Task: estimate the DFT (r2SCAN) result for the (0001) surface of CsLaTh2O6 (P-3m1).
Answer: ionization energy (IE) calculated with a semilocal XC functional 1.74 eV and EA (semi-local DFT) -1.47 eV

Task: estimate the DFT (r2SCAN) result for magnesium indium sulfide (MgIn2S4) (Pnma).
Answer: volume per atom 22.3 Å3/atom
In the lab, MgIn2S4 (Fd-3m) shows a volume of 21.80 Å³/atom (diffraction).

Q: What does DFT (r2SCAN) give for ordered Co3Ge0.4Si0.6 (P4/mmm)?
A: The mass density is 8.30 g/cm^3, the decomposition energy (negative if stable) is 37 meV atom⁻¹, the cohesive energy of the solid is 4.76 eV per atom and the N(EF) is 0.57 per eV per atom.

Task: estimate the r²SCAN+rVV10 result for WLi2SiN4 (I-42m) (face: (0 0 1)).
Answer: ⟨γ⟩_Wulff 1.47 J/m2, area fraction of the dominant facet family in the Wulff shape 44 %, equilibrium morphology flatness 1.19, equilibrium crystal shape (ECS) elongation 1, equilibrium morphology sphericity 0.87 and energy of formation of a 5 nm nanocrystal -0.752 eV per atom

Task: estimate the G0W0 with spin-orbit coupling result for AlCdAsS (Pmn2_1).
Answer: calculated energy gap 2.42 eV

Q: What does DFT (r2SCAN) give for LaAl2 (P6/mmm)?
A: The volume per atom is 25.7 Å3/atom.

Q: What does DFT (r2SCAN) give for Al8Mn4Y (I4/mmm)?
A: The E_form is -0.37 eV per atom.

Q: What does a learned potential, harmonic, on a structure that the potential relaxed and DFT didn't give for W6Cu6BiBa11O36 (P1) (element: Bi)?
A: The lowest Γ-point optical phonon frequency from a machine-learned potential (negative if imaginary) is 42 1/cm, the maximum phonon frequency at Γ from a machine-learned interatomic potential (no NAC) is 851 1/cm, the lowest vibrational wavenumber among modes that double the unit cell (machine-learned force field, negative when imaginary) is 29 1/cm, the frequency of the most unstable phonon mode with a machine-learned interatomic potential (negative, or 0 if all modes are stable) is 0 1/cm, the phonon ω_max (MLIP) is 975 1/cm and the average vibrational frequency calculated with a machine-learned force field is 306 1/cm.

Task: estimate the BEEF-vdW result for Pd7Na (P6_3/mmc).
Answer: mass density 9.85 g/cm^3 and N(EF) 1.48 per eV per atom

Q: What does DFT (r2SCAN) give for a (011)-oriented surface of TcSc22CdSe24S24 (P1)?
A: The surface energy is 0.24 J/m2.

Q: What does RPBE give for TiMn2Si4O12 (P-1) (compare: mixture)?
A: The volume calculated with the RPBE functional is 14.43 Å3/atom, the formation energy computed using the RPBE functional is -2.357 eV per atom and the maximum atomic moment m_max at the RPBE level is 3.90 μB.

Task: estimate the r²SCAN+rVV10 result for LuScSb2 (I41/amd).
Answer: mass density 7.26 g/cm^3, decomposition energy (negative if stable) 9 meV atom⁻¹, cohesive energy of the solid 4.74 eV per atom and N(EF) 0.13 per eV per atom

Task: estimate the r²SCAN+rVV10 result for MgPr6Cs2Br20 (Fm-3m) (remark: 4f moments left out).
Answer: net spin moment 0.00 μB per atom

Q: What does DFT (r2SCAN) give for FeNi3Pt2 (Cmmm)?
A: The elastic shear modulus is 98 GPa and the elastic modulus (E) is 257 GPa.

Q: What does DFT (r2SCAN) give for the (001) surface of Th3Pd2Ge4 (C2/m)?
A: The workfunction is 3.81 eV.

Q: What does r²SCAN+U+rVV10 give for Zn2In2Se5 (P3m1)?
A: The elastic shear modulus is 19 GPa and the elastic modulus (E) is 51 GPa.

Task: estimate the r²SCANh result for BeZrN2 (P3m1).
Answer: calculated Eg (direct) 3.59 eV, calculated electronic band gap Eg with SOC included 2.97 eV, mass density 5.03 g/cm^3 and decomposition energy (negative if stable) 196 meV atom⁻¹

Task: estimate the r²SCAN+rVV10 result for chalcopyrite-type CuPN2.
Answer: mass density 5.36 g/cm^3, decomposition energy (negative if stable) -14 meV atom⁻¹ and cohesive energy of the solid 4.64 eV per atom

Q: What does DFT (r2SCAN) give for a (001)-oriented surface of caesium chromate (Cs2CrO4) (Pnma) (treated as non-magnetic)?
A: The surface energy is 0.20 J/m2.

Q: What does DFT (r2SCAN) give for the (010) surface of NaLi6Pb8Cl24 (P-1) (remark: perhaps lowered by a distortion)?
A: The surface energy is 0.19 J/m2.

Q: What does hybrid DFT (HSE06) give for CdCaSi2N4 (I-4)?
A: The calculated Eg (direct) is 4.07 eV, the calculated electronic band gap Eg with SOC included is 3.46 eV, the mass density is 4.61 g/cm^3 and the decomposition energy (negative if stable) is 84 meV atom⁻¹.

Q: What does r²SCAN+rVV10 give for ordered Mg0.2Zn0.8Se (I-4m2)?
A: The mass density is 4.89 g/cm^3, the decomposition energy (negative if stable) is 13 meV atom⁻¹ and the cohesive energy of the solid is 3.15 eV per atom.

Q: What does r²SCAN+U give for PbCu7W8O32 (C2)?
A: The energy of the lowest non-ferromagnetic order relative to the ferromagnetic state is -2 meV per magnetic atom.

Task: estimate the hybrid DFT (HSE06) result for Mg3AsN (Cmcm).
Answer: calculated energy gap 0.00 eV